Relaxed structures from a DFT study of InP (F-43m) with Al on 1.56% of the In sites (3.1×10²⁰ cm⁻³); periodic array of neutral dopants, at the undoped r2SCAN+rVV10 lattice

They can include metastable forms, forms that only their symmetry keeps from distorting, and reference structures, such as a clean host or a free molecule. Many lattices were held, and may come from another functional.

A doped cell (1 Al, 63 In and 64 P atoms), relaxed in r2SCAN on the undoped crystal's lattice:
128
Lattice="0 11.7714 11.7714 11.7714 0 11.7714 11.7714 11.7714 0" pbc="T T T"
Al 0 0 0
In 2.915 2.915 0.002
In 5.886 5.886 0.001
In 8.857 8.857 0.002
P 1.384 1.384 1.384
P 10.387 10.387 1.384
P 4.4 4.4 1.464
P 7.371 7.371 1.464
In 2.915 0.002 2.915
In 0.002 2.915 2.915
In 5.881 2.942 2.942
In 2.942 5.881 2.942
In 8.83 5.89 2.942
In 5.89 8.83 2.942
In 11.769 8.857 2.915
In 8.857 11.769 2.915
P 4.4 1.464 4.4
P 1.464 4.4 4.4
P 7.358 4.413 4.413
P 4.413 7.358 4.413
P 10.307 7.371 4.4
P 7.371 10.307 4.4
P 13.241 10.302 4.411
P 10.302 13.241 4.411
In 5.886 0.001 5.886
In 2.942 2.942 5.881
In 8.83 2.942 5.89
In 0.001 5.886 5.886
In 5.886 5.886 5.886
In 11.771 5.886 5.886
In 2.942 8.83 5.89
In 8.83 8.83 5.881
In 14.713 8.83 5.883
In 5.886 11.771 5.886
In 11.771 11.771 5.886
In 8.83 14.713 5.883
P 7.371 1.464 7.371
P 4.413 4.413 7.358
P 10.307 4.4 7.371
P 1.464 7.371 7.371
P 7.358 7.358 7.358
P 13.244 7.358 7.358
P 4.4 10.307 7.371
P 10.3 10.3 7.357
P 16.185 10.299 7.358
P 7.358 13.244 7.358
P 13.243 13.243 7.357
P 10.299 16.185 7.358
In 5.89 2.942 8.83
In 2.942 5.89 8.83
In 8.83 5.881 8.83
In 14.713 5.883 8.83
In 5.881 8.83 8.83
In 11.771 8.829 8.829
In 17.66 8.83 8.83
In 8.829 11.771 8.829
In 14.714 11.772 8.829
In 5.883 14.713 8.83
In 11.772 14.714 8.829
In 8.83 17.66 8.83
In 8.857 0.002 8.857
In 11.769 2.915 8.857
In 0.002 8.857 8.857
In 2.915 11.769 8.857
P 7.371 4.4 10.307
P 13.241 4.411 10.302
P 4.4 7.371 10.307
P 10.3 7.357 10.3
P 16.185 7.358 10.299
P 7.357 10.3 10.3
P 13.243 10.3 10.3
P 19.132 10.302 10.302
P 4.411 13.241 10.302
P 10.3 13.243 10.3
P 16.186 13.243 10.3
P 7.358 16.185 10.299
P 13.243 16.186 10.3
P 10.302 19.132 10.302
P 10.387 1.384 10.387
P 1.384 10.387 10.387
In 8.857 2.915 11.769
In 5.886 5.886 11.771
In 11.771 5.886 11.771
In 8.829 8.829 11.771
In 14.714 8.829 11.772
In 2.915 8.857 11.769
In 5.886 11.771 11.771
In 11.771 11.771 11.771
In 17.657 11.771 11.771
In 8.829 14.714 11.772
In 14.714 14.714 11.771
In 11.771 17.657 11.771
P 10.302 4.411 13.241
P 7.358 7.358 13.244
P 13.243 7.357 13.243
P 4.411 10.302 13.241
P 10.3 10.3 13.243
P 16.186 10.3 13.243
P 7.357 13.243 13.243
P 13.243 13.243 13.243
P 19.132 13.241 13.241
P 10.3 16.186 13.243
P 16.185 16.185 13.244
P 13.241 19.132 13.241
In 8.83 5.883 14.713
In 5.883 8.83 14.713
In 11.772 8.829 14.714
In 8.829 11.772 14.714
In 14.714 11.771 14.714
In 11.771 14.714 14.714
In 17.66 14.713 14.713
In 14.713 17.66 14.713
P 10.299 7.358 16.185
P 7.358 10.299 16.185
P 13.243 10.3 16.186
P 10.3 13.243 16.186
P 16.185 13.244 16.185
P 13.244 16.185 16.185
P 19.129 16.185 16.185
P 16.185 19.129 16.185
In 8.83 8.83 17.66
In 11.771 11.771 17.657
In 14.713 14.713 17.66
In 17.657 17.657 17.657
P 10.302 10.302 19.132
P 13.241 13.241 19.132
P 16.185 16.185 19.129
P 19.129 19.129 19.129
